Simulation summary

compound, space group, case, lab value, theory, remark, result
tetragonal Ti₂Cd, I4/mmm, fixed Ti₂Zn cell, -, HSE06, -, minimum optical phonon frequency ω_min at the Γ point (imaginary modes negative) 192.3 cm⁻¹
InGaBi2S2, Cm, -, -, BEEF-vdW, -, E_f -0.37 eV/atom
orthorhombic Pt₂B, Pnnm, -, -, RPA@r²SCAN, doubtful: it includes the strain energy of another functional's geometry, E_f -0.22 eV/atom
Hf4PtS6Se4, P3m1, -, -, r²SCAN+D3(BJ)-ATM, -, E_f -1.50 eV/atom
LiAl3, Cmmm, on the lattice of ZnAl3, -, r²SCAN+SOC, -, electronic density of states near the Fermi level (within about 0.2 eV) 0.366 states/eV per atom; avg. Fermi velocity v_F 11.23 10⁵ m/s
tetragonal CaLuZn, I4mm, -, -, SevenNet-l3i5 (machine-learned potential), -, atomic volume 26.9 Å^3/atom
hexagonal ordered Mo₀.₂₅W₀.₇₅N₂, P6̄m2, -, -, HSE06, -, hole effective mass (harmonic mean over directions) 0.386 m_0; G_Hill 253.6 GPa; VRH Young's modulus 625.8 GPa; second-order elastic constant C11 638.1 GPa; second-order elastic constant C12 202.5 GPa; second-order elastic constant C13 211.6 GPa
Ga3Al2P3Sb2, Imm2, -, -, LDA, doubtful: it includes the strain energy of another functional's geometry, E_f -0.30 eV/atom
Au2SnCuIn2, C2, -, -, PBEsol, -, mean bond length between the Sn site and its 10 nearest neighbours 3.030 Å
tetragonal Ti₅SiMo₂Ru₄, I4/mmm, -, -, WC, -, computed electronic band gap 0.00 eV
orthorhombic CS₂, Cmce, P = 6 GPa, CS2 (Cmce) at ambient pressure: highest zone-centre phonon 1530 cm⁻¹ (ATR infrared), PET-OMAD-S+D3(BJ) (machine-learned potential), without LO-TO splitting, highest phonon wavenumber at q = 0 (without LO–TO splitting) 1558 cm⁻¹
cubic AgAt, F4̄3m, -, -, HSE06, -, E_f -0.56 eV/atom
MoRu4Co, R3, -, -, PET-OMat-S (machine-learned potential), -, G_Hill 140.0 GPa; VRH Young's modulus 359.0 GPa; second-order elastic constant C11 461.7 GPa; second-order elastic constant C12 181.9 GPa; second-order elastic constant C13 171.6 GPa; second-order elastic constant C33 498.9 GPa
tetragonal Cu₂InGaTe₄, I4̄2m, -, -, PET-OMat-S (machine-learned potential), -, E_f -0.28 eV/atom
tetragonal Sc₂VPO₈, I4̄m2, -, -, r2SCAN, -, orientation-averaged phonon thermal conductivity at 300 K 7.048 W/mK; lattice thermal conductivity perpendicular to the c axis at 300 K 6.625 W/mK; c-axis component of the lattice thermal conductivity tensor at 300 K 7.893 W/mK; directionally averaged lattice thermal conductivity at 300 K without isotope scattering 7.055 W/mK
cubic Cu₃SbS₄, P4̄3m, +1.2% uniaxial deformation along [111], "unstrained Cu3SbS4 (famatinite, I-42m): band gap 0.74 eV (298 K)", v2-sregTM, -, computed electronic band gap 0.00 eV